DFT results

| formula | symmetry | system | theory | remark | calculated bandgap energy [eV] | experimental value |
|---|---|---|---|---|---|---|
| BaPb2V6O18 | C2 | +4.5% shear strain between [001] and [010] | GGA-PBEsol | - | 2.49 | - |
| NbPt | Pmma | +1.8% shear strain between [010] and [001] | SG4 | - | 0.00 | unstrained NbPt (phase not stated): band gap 0 eV (a metal, no gap) |
| rhombohedral CsSbTe2 | R-3m | - | GW (G0W0@r2SCAN) | - | 1.26 | - |
| orthorhombic Au4Ba2Cd2LiZn | C222 | - | LDA | - | 0.00 | - |
| trigonal ordered ZnS0.25Te0.75 | P3m1 | - | HSE06 | - | 1.40 | - |
| monoclinic KRbS5 | Cm | at 4.5 GPa | HSE06 | - | 2.25 | - |
| rhombohedral MoS2 | - | - | HSE06+D3(BJ) | - | 1.47 | - |
| trigonal ordered Zr0.5Ti0.5O | P321 | - | PBEsol+DMFT | - | 0.00 | - |
| monoclinic Fe3MnNi2Pt6 | C2/m | - | r²SCAN | not the ground state | 0.00 | - |
| cubic ReSTe | F-43m | - | HSE06 | - | 0.57 | - |
| orthorhombic ordered Cd0.25Zn0.75Se | Amm2 | - | AM05 | - | 1.08 | Cd0.25Zn0.75Se (alloy, F-43m): band gap 2.46 eV (film, 15 K, photoluminescence) |
| β-P2W | - | - | GGA-PBEsol | - | 0.00 | band gap 0 eV (a metal, no gap) |
| hexagonal CuSe2 | P63/mmc | - | HSE06 | - | 0.00 | CuSe2 (phase not stated): band gap 0 eV (a metal, no gap) |
| triclinic As8MgSi4Zn3 | P1 | - | r2SCAN+rVV10 | - | 1.36 | - |
| cubic ordered PbSe0.25S0.75 | Pm-3m | - | HSE06 | - | 0.76 | - |
| monoclinic O6SSb2 | C2/c | - | HSE06 | - | 4.38 | - |
| SnGe | Cm | - | HISS | doubtful | 0.38 | - |
| trigonal As3GaIn2 | P3m1 | - | HSE06 | - | 0.36 | - |
| monoclinic HgI4In2Sn | C2/m | - | HSE06 | - | 1.92 | - |
| trigonal As2Hg3P3Sb | P31m | - | HSE12s+SOC | - | 0.43 | - |
| chalcopyrite As2CdGe | - | - | HISS | - | 0.90 | band gap 0.57 eV |
| rhombohedral CuPd2Sn4 | R-3m | +5.4% shear strain between [0001] and [1-100] | HSEsol | - | 0.00 | - |
| cubic CaNaP | F-43m | - | SCAN | - | 2.20 | - |
| cubic CsKS | F-43m | - | WC | - | 2.04 | - |
| monoclinic AgCrTe4 | P2/m | - | HSE06 | not the ground state | 0.00 | - |
| trigonal CuSe2Y | P3m1 | - | HSE06 | - | 1.39 | - |
| tetragonal Ga2InZn | P4/mmm | on the lattice of InGa2Sn | HSE06 | - | 0.00 | - |
| rhombohedral Au2PdSn | R3m | on the lattice of Au2CuSn | HSE06 | - | 0.00 | - |
| Ru2MnGa | Fm-3m | on the lattice of Co2MnGa | r²SCAN | - | 0.00 | - |
| tetragonal AlCSiY2 | P4/mmm | - | vdW-DF2 | - | 0.00 | - |
| tetragonal K2Se4TlV | I-42m | - | HSE06 | - | 2.19 | - |
| orthorhombic AlGa2InP4 | Pmm2 | - | HSE06 | - | 2.18 | - |